Calculated properties

Formula, Space group, System, Method, Remark, Result, experimental value
calcium titanium oxide (CaTi₂O₄), "Cmcm, No. 63", "tantalum substituting for titanium (Ta_Ti), site fraction 1/12", vdW-DF3-opt1, doubtful: it includes the strain energy of another functional's geometry, substitution energy E_sub 2.18 eV, -
titanium niobium germanide (Ti₂NbGe₂), "P4/mbm, No. 127", -, r2SCAN, -, average DOS within approximately ±0.4 eV of the Fermi level 0.505 states/eV per atom, -
tantalum tungsten nitride (Ta₂WN₃), "P3, No. 143", "hafnium substituting for tungsten (Hf_W), site fraction 1/6", r2SCAN, doubtful, substitution energy E_sub -4.69 eV, -
iron copper selenide (FeCu₄Se₄), "I4̄2m, No. 121", -, MACE-MPA-0 (machine-learned potential), -, enthalpy of formation -0.18 eV/atom, -
intermetallic Sr₂Au₂Al, "Fdd2, No. 43", -, MS1, doubtful: it includes the strain energy of another functional's geometry, enthalpy of formation -0.71 eV/atom, -
intermetallic Cu₂Pd₄AuSn, "Amm2, No. 38", -, MS2, doubtful: it includes the strain energy of another functional's geometry, enthalpy of formation -0.29 eV/atom, -
zirconium titanium nitride (ZrTi₂N₄), "Cmcm, No. 63", -, r²SCAN+D3(BJ), -, mean atomic volume 10.3 Å³ per atom, -
Hf3Ta2S2Se8, P1, "Br substituting for Se (site 1 of 8), 1 in 16", HISS, -, average DOS within approximately ±0.4 eV of the Fermi level 0.127 states/eV per atom, -
intermetallic RuCoCu₂, "P4/mmm, No. 123", "silver substituting for ruthenium (Ag_Ru), site fraction 1/9", HSE03, doubtful, total magnetic moment per cell 30.09 Bohr magnetons, -
SnGeSi(010) slab, "Imma, No. 74", H-terminated 6.3 Å slab, LDA, -, computed VBM–CBM gap 0.40 eV, -
gallium aluminum antimonide (Ga₆AlSb₇), "Cm, No. 8", "neutral antisite antimony on the gallium sublattice (Sb_Ga) (site 4 of 6), calculated in a cell of 42 atoms", PBEsol, -, computed E_gap (HOMO-LUMO) 0.000 eV, -
Pt4SSe5Te2, P3m1, -, r²SCAN+SOC, -, average DOS within approximately ±0.4 eV of the Fermi level 0.293 states/eV per atom, -
intermetallic PtPd₁₄Cu, "Amm2, No. 38", "neutral interstitial oxygen atom (Oᵢ), calculated in a cell of 48 atoms", r2SCAN, -, largest atomic shift in the host crystal 0.190 Å, -
SbTe, "P3̄m1, No. 164", "arsenic substituting for antimony (As_Sb) (site 1 of 3), site fraction 1/24", LDA, doubtful: it includes the strain energy of another functional's geometry, substitution energy E_sub 0.38 eV, -
gallium aluminum nitride (Ga₂Al₃N₅), "C2/m, No. 12", -, r2SCAN, doubtful, electron band mass 0.37 mₑ, -
intermetallic Sr₂Au₃Ga, "Pmm2, No. 25", -, r2SCAN, -, bulk modulus B0 55 GPa, -
yttrium cobalt silicide (Y₅Co₂Si), "Fmmm, No. 69", "zinc substituting for cobalt (Zn_Co) (site 1 of 2), site fraction 1/8", AM05, doubtful: it includes the strain energy of another functional's geometry, substitution energy E_sub -0.30 eV, -
lithium monophosphide, "P2₁/c, No. 14", -, r²SCAN+rVV10, -, mean atomic volume 15.5 Å³ per atom, volume = 15.58 Å³/atom (diffraction)
indium gallium nitride (In₅GaN₆), "Cm, No. 8", -, r2SCAN, -, computed largest spacing between adjacent energy levels near the Fermi level 0.233 eV; computed E_gap (HOMO-LUMO) 0.233 eV, -
ZnHg₂STe₂, "I4̄m2, No. 119", "selenium substituting for sulfur (Se_S), site fraction 1/5", PBEsol, -, computed E_gap (HOMO-LUMO) 0.000 eV, -
NaCdAs, F-43m, "Hg substituting for Cd, 12.5% Hg", r2SCAN, -, cell parameter a 6.555 Å; average of the 4 shortest interatomic distances from the doping site 2.861 Å; change in cell volume per atom 0.191 %, -
intermetallic Ta₃NbW₈, "P3m1, No. 156", "neutral tungsten-site vacancy (V_W) (site 1 of 8), pure-element reservoirs, 36-atom supercell", HSE06, doubtful: it includes the strain energy of another functional's geometry, ΔEf 4.60 eV, -
NbTi2C3, P-3m1, "(10-10) surface, 8.0 Å film", rev-vdW-DF2, -, average DOS within approximately ±0.2 eV of the Fermi level 0.317 states/eV per atom, -
Ga3AlB4N8, P3m1, -, HSE06, -, computed largest spacing between adjacent energy levels near the Fermi level 4.436 eV; computed E_gap (HOMO-LUMO) 4.436 eV, -